Simulation summary

At the r²SCAN level, hexagonal Ti4GeSiC2 (space group #187) shows a phonon-limited basal-plane resistivity at 300 K of 17.47 uOhm cm, a phonon-induced electrical resistivity in the c direction at 300 K of 36.94 uOhm cm, an e-ph coupling constant of 0.333 and an electron mean free path (EMFP) at 300 K of 7.030 nm.

At the r2SCAN+rVV10 level, triclinic Fe-Ga-Zn compound Fe4GaZn (space group #2) shows an electronic DOS in a window of about ±0.4 eV centered on the Fermi energy of 0.391 states/eV per atom, a spin polarization ratio near the Fermi energy of -13.62 % and a largest local magnetic moment (spin contribution) of 2.588 μ_B.

At the HSE level, InAlN2 (space group R3m) (-1.5% biaxial strain in the (10-10) plane) shows a theoretical band gap of 2.00 eV. Measurements on Al0.5In0.5N (alloy, wurtzite, P63mc) find an optical gap of 2.56 eV (film, sputtered on sapphire, degenerate n-type 10^20-10^21 cm-3, Burstein-Moss shifted).

At the HSE level, hexagonal NaLiO2 (sodium lithium oxide) (space group #194) shows a theoretical band gap of 3.59 eV.

At the GGA-PBEsol level, triclinic CaPb3Ga4O10 (calcium lead gallium oxide) (space group #1) shows a lowest optical phonon frequency at Γ (imaginary shown as negative) of 46.12 1/cm.

According to r²SCAN, orthorhombic diindium sulfide (space group #63) has an a-axis length of 3.956 angstrom, a b of 12.61 angstrom, a c-axis lattice parameter of 5.955 angstrom, a volumetric mass density of 5.853 g/cm³, a mean distance to the closest neighbouring atom of 2.762 angstrom and a shortest S–neighbor distance in the first coordination shell of 2.729 angstrom. In the lab, In2S (phase not stated) shows a density of 5.9 g/cm³.

At the r²SCAN level, tetragonal Au2ZnSiTe4 (space group #82) shows a volumetric mass density of 7.093 g/cm³, a mean distance to the closest neighbouring atom of 2.615 angstrom, an a-axis length of 6.215 angstrom, a c-axis lattice parameter of 12.10 angstrom and an average distance from the Si site to its 4 nearest neighbors of 2.561 angstrom.

According to r²SCAN, orthorhombic ScInO3 (scandium indium oxide) (space group #31) has an average nearest-neighbor distance around In (CN = 7) of 2.266 angstrom.

According to r²SCAN, tetragonal Cu2Ag2SnSb (copper silver tin antimonide) (space group #99) has an electronic DOS in a window of about ±0.2 eV centered on the Fermi energy of 0.293 states/eV per atom.

According to r²SCAN, orthorhombic V2WGe2Si4 (space group #21) has a volume per atom of 13.4 Å³/atom.

According to DFT-LDA, CsTaO3 (space group Cmmm) (remark: doubtful: it includes the strain energy of another functional's geometry) has a heat of formation of -2.86 eV/atom.

At the WC level, cubic Ba-Ca compound Ba3Ca (space group #225) (at the lattice parameters of Ba3Sr) shows an electronic DOS in a window of about ±0.2 eV centered on the Fermi energy of 1.734 states/eV per atom.

According to B1WC, CuPt-ordered GaAlAs2 (space group #160) has a theoretical minimum direct energy gap of 1.708 eV.

At the r2SCAN+rVV10 level, tetragonal Sr2Fe2OS2F2 (space group #139) shows an electronic DOS in a window of about ±0.2 eV centered on the Fermi energy of 0.246 states/eV per atom, a spin polarization ratio near the Fermi energy of -99.37 % and a largest local magnetic moment (spin contribution) of 3.427 μ_B. As measured, it has an ordered moment of 3.3 μB (for Fe, give or take 0.1, taking the structure to be a non-collinear two-k one, at 12 to 20 K, by neutron diffraction, on a powder).

At the r²SCAN level, Ca2CdZn3Se6 (space group P3m1) shows a volumetric mass density of 4.338 g/cm³, a mean distance to the closest neighbouring atom of 2.553 angstrom, an a-axis length of 4.215 angstrom, a c-axis lattice parameter of 21.46 angstrom and an average distance from the Ca site to its 4 nearest neighbors of 2.768 angstrom.

At the SCAN+rVV10 level, tetragonal KNaCdTe2 (potassium sodium cadmium telluride) (space group #119) shows a heat of formation of -0.87 eV/atom.